When 3R-MoSe$_{2}$ is calculated with r2SCAN+D3(BJ), the calculated band gap is 0.99 eV. Experimentally, MoSe2 (3-layer polytype, R3m) has an optical gap of 1.4 eV (nanostructure, 2 layers, 4 K, photoluminescence).
When CaPdAg (Imma) is calculated with optB88-vdW, the calculated band gap is 0.00 eV.
When Hf$_{3}$Ir$_{2}$Cu (P4/mmm) is calculated with HSE06, the calculated band gap is 0.00 eV.
We ran PBEsol on PdAuAgSn$_{2}$ (P3m1) and found that its calculated band gap is 0.00 eV.
When NaAg$_{2}$AuS$_{2}$ (C2/m) is calculated with mTASK, the calculated band gap is 3.11 eV.
When YScIn$_{2}$N$_{4}$ (I4/mmm) (under 16 GPa pressure) is calculated with HSE06, the calculated band gap is 1.52 eV.
When SrSb2SnO6 (R3) (+4.5% uniaxial strain along [0001]) is calculated with HSE12, the calculated band gap is 4.73 eV.
We ran HSE06 on Ta$_{2}$Nb$_{3}$W (Cmmm) and found that its calculated band gap is 0.00 eV.
We ran DD-r2SCANH on SrS$_{2}$ (I4/mcm) and found that its calculated band gap is 2.99 eV. In the lab, SrS2 (C2/c) shows a band gap of 2.47 eV (nanostructure, diffuse reflectance).
We ran HSEsol on Ti$_{2}$CuPd$_{5}$ (I4/mmm) (under biaxial strain of -3.6% in the (001) plane, other dimensions fixed) and found that its calculated band gap is 0.00 eV.
When PtCl3I (C2/m) ((001) in-plane biaxial strain of +2.4%, no out-of-plane cell relaxation) is calculated with LC-ωPBE+SOC, the calculated band gap is 5.92 eV.
We ran GFN1-xTB (tight binding) on TiSi$_{3}$C$_{4}$ (Pmm2) ((001) plane strained biaxially by +1%) and found that its calculated band gap is 0.98 eV.